First-principles data

Q: What does r²SCAN give for BiHf15N8 in Imm2?
A: The heat of formation is -1.17 eV atom⁻¹.

Q: What does r²SCAN give for beta-Mn3Al9Si?
A: The magnetic moment per atom is 0.41 μ_B/atom.

Q: What does HSEsol give for AgInSeS in I212121?
A: The heat of formation is -0.54 eV atom⁻¹.

Task: estimate the r²SCAN result for ordered W0.125Mo0.875 in P4/mmm.
Answer: shear modulus 132 GPa and elastic modulus 343 GPa

Task: estimate the r²SCAN result for Ti4Fe in I4/m.
Answer: shear modulus 48 GPa and elastic modulus 126 GPa

Q: What does r2SCAN+U give for RbNa2CrO4 in I-42m?
A: The mean atomic volume is 15.5 Å³ per atom.

Task: estimate the r²SCAN result for Ti2CuSi2 in P4/mbm.
Answer: crystallographic density Dx 5.05 g/cc, energy relative to competing phases 80 meV atom⁻¹, cohesive energy per atom 5.10 eV atom⁻¹ and density of states at the Fermi energy 0.50 per eV per atom

When SrNb2O6 (P21/c) is measured, the band gap is 4.18 eV (powder, UV-vis diffuse reflectance absorption edge).
Task: estimate the HSE06 result for SrNb2O6 (strontium metaniobate) in Fm-3m.
Answer: calculated Eg 2.83 eV

Task: estimate the r2SCAN+rVV10 result for Ba3Sn2P4 in P2_1/c.
Answer: bulk modulus B 43 GPa

Q: What does r2SCAN with the RPA's correction give for a neutral La vacancy in La2InH2 in I4/mmm?
A: The V_La formation energy (RPA-corrected) is 3.17 eV.

Q: What does r2SCAN+rVV10 give for MgZnS2 in Pmn21?
A: The heat of formation is -1.29 eV atom⁻¹.

Task: estimate the the study of adsorption in the RPA (on RPBE's orbitals and structures) result for the (001) Ru2Be2Al surface in I4/mmm (sites: 2).
Answer: RPA energy of atop CO relative to its most stable non-atop site -0.44 eV

Q: What does r²SCAN give for Bi8PdSi7O28 in P1?
A: The mean atomic volume is 13.8 Å³ per atom.

Task: estimate the r²SCAN result for the (102) Y2Si3O3N4 surface in P-42_1m.
Answer: E_surf 1.83 J/m²

Task: estimate the the study of a defect (r2SCAN, against HSE06's band edges) result for Cr on Sn's site in BeSnP2 in I-42d.
Answer: energy of formation of the defect with the Fermi energy at the gap centre, in the growth limit that favours it 1.49 eV

Task: estimate the r²SCAN result for SrRh2Ga2 in Fddd.
Answer: heat of formation -0.77 eV atom⁻¹